{"compound": "rhombohedral silver nitrate", "space_group": "R-3c, No. 167", "system": "+3% shear, axes [0001] and [11-20]", "method": "DFT (r2SCAN)", "remark": "without LO-TO splitting", "ω_max(Γ) [cm^-1]": 1332}
{"compound": "monoclinic Br6Cs2FrI3", "space_group": "C2/m, No. 12", "system": "lattice fixed to that of FrCs2I3Cl6", "method": "hybrid DFT (HSE06)", "calculated min. direct gap [eV]": 2.769}
{"compound": "BaCu2O2", "space_group": "I41/amd", "system": "+1.5% shear strain between [100] and [001]", "method": "hybrid DFT (HSE06)", "calculated min. direct gap [eV]": 2.605, "energy relative to the unstrained structure [meV atom⁻¹]": 0.255, "τ [GPa]": 0.328}
{"compound": "orthorhombic Ni2Ti", "space_group": "Cmcm, No. 63", "system": "uniaxial strain ε = -1% along [010]", "method": "SevenNet-0 (machine-learned potential)", "wavenumber of the lowest-lying optical phonon at the Brillouin zone centre (negative if imaginary) [cm^-1]": 116.3}
{"compound": "Rb2AgIrCl6", "space_group": "I4/m", "method": "DFT-PBEsol", "electron effective mass m* [m_e]": 0.54}
{"compound": "cubic ScTiW4", "space_group": "F-43m, No. 216", "method": "DFT-PBEsol", "wavenumber of the lowest-lying optical phonon at the Brillouin zone centre (negative if imaginary) [cm^-1]": 123.3, "total EPC strength λ": 0.200, "mean free path le of conduction electrons at room temperature [nm]": 10.01}
{"compound": "BaPbBiTaO6", "space_group": "Cm", "method": "DFT-PBEsol", "electron effective mass m* [m_e]": 0.58}
{"compound": "cubic Cu4InMg", "space_group": "F-43m, No. 216", "method": "revTPSS", "remark": "doubtful: it includes the strain energy of another functional's geometry", "ΔHf [eV per atom]": -0.11}
{"compound": "ZrSi2-type hafnium digermanide", "system": "biaxial ε∥ = +0.75%, (001) plane", "method": "DFT (r2SCAN)", "atomic volume [Å3/atom]": 18.0, "experimental value": "unstrained HfGe2 (Cmcm): volume = 18.03 Å³/atom (diffraction)"}
{"compound": "tetragonal AuCuO4Pb2", "space_group": "P4/mmm, No. 123", "system": "lattice fixed to that of Ba2CuAuO4", "method": "DFT (r2SCAN)", "nearest-neighbor distance averaged over all atoms [angstrom]": 2.128, "average nearest-neighbor distance at the 8-coordinate Pb site [angstrom]": 2.743}
{"compound": "trigonal GeSi2", "space_group": "P-3m1, No. 164", "system": "biaxial ε∥ = -3%, (0001) plane", "method": "DFT (r2SCAN)", "lattice constant a [angstrom]": 3.779, "c [angstrom]": 9.648, "calculated density [g cm⁻³]": 3.585, "nearest-neighbor distance averaged over all atoms [angstrom]": 2.336, "d_min(Ge–first shell) [angstrom]": 2.345, "largest Ge–ligand distance in the first coordination shell [angstrom]": 2.396}
{"compound": "Sr2ZrPbO6", "space_group": "Pm", "method": "DFT (LDA)", "remark": "doubtful: it includes the strain energy of another functional's geometry", "ΔHf [eV per atom]": -2.75}
{"compound": "tetragonal CdPb4Se4Te", "space_group": "I4/m, No. 87", "method": "GFN1-xTB (tight binding)", "elastic modulus C44 [GPa]": 13.70, "frequency of the highest optical mode at Γ in the computed cell [cm^-1]": 179.4, "Poisson's ratio (Voigt–Reuss–Hill average)": 0.287, "longitudinal wave velocity of the polycrystalline aggregate [km/s]": 3.254, "speed of sound (shear waves, polycrystal) [km/s]": 1.779, "elastic Debye temperature θD [K]": 197.3}
{"compound": "tetragonal AlNSc2Ti", "space_group": "P4/mmm, No. 123", "method": "DFT-PBEsol", "intrinsic resistivity at 300 K [μΩ cm]": 31.5}
{"compound": "orthorhombic Al5As3Sb2", "space_group": "Imm2, No. 44", "method": "TM", "directional harmonic mean hole mass ⟨1/mh*⟩⁻¹ [m_e]": 0.320}
{"compound": "monoclinic lutetium pyrosilicate", "space_group": "P21/c, No. 14", "method": "DFT-PBEsol", "Voigt–Reuss–Hill shear modulus [GPa]": 69.67, "E_VRH [GPa]": 180.6, "Poisson's ratio (Voigt–Reuss–Hill average)": 0.296, "longitudinal wave velocity of the polycrystalline aggregate [km/s]": 6.168, "speed of sound (shear waves, polycrystal) [km/s]": 3.320, "experimental value": "Lu2Si2O7 (C2/m): Young's modulus = 178 GPa"}